DFT results

With SG4, we obtain for cubic MgZrIrGa (F-43m, cubic) (remark: without LO-TO splitting) a highest optical phonon frequency at Γ of 317 cm⁻¹.

Calculations on cadmium germanium diphosphide chalcopyrite (ε_[001] = -0.5%, uniaxial) with MS2 yield a theoretical electronic band gap of 1.35 eV. In experiments on unstrained CdGeP2 (chalcopyrite, I-42d), the band gap is 1.72 eV (298 K, direct).

Calculations on hexagonal CaAgAs (P6_3mc, hexagonal) with DFT-r2SCAN yield a volume per atom of 22.2 Å³ per atom. In the lab, CaAgAs (P-62m) shows a volume of 21.32 Å³/atom (diffraction).

Calculations on tetragonal Nb2IrPd (P4/mmm, tetragonal) with DFT-HSE06 yield a N(E) within ~0.2 eV of EF of 0.610 states/eV per atom and a mean magnitude of the group velocity on the Fermi surface of 6.207 10⁵ m/s.

With HLE16, we obtain for orthorhombic sodium tin tribromide (NaSnBr3) (Cmc2_1, orthorhombic) (remark: doubtful) an average high-frequency dielectric constant of 3.304 and a long-wavelength index of refraction (isotropic average) of 1.818.

Calculations on hexagonal HfNbN2 (P-6m2, hexagonal) ((1+1) SL) with rVV10 yield a volume per atom of 11.6 Å³ per atom.

Calculations on cubic ordered LiCl0.75Br0.25 (Pm-3m, cubic) ((001) in-plane biaxial strain of +2.4%) with DFT-r2SCAN yield a frequency of the lowest Γ-point optical mode (negative values denote imaginary frequencies) of 50.93 cm⁻¹.

Calculations on tetragonal ordered Cd0.5Hg0.5Se (P4/mmm, tetragonal) with PBEsol+D3(BJ) yield a volume per atom of 21.8 Å³ per atom.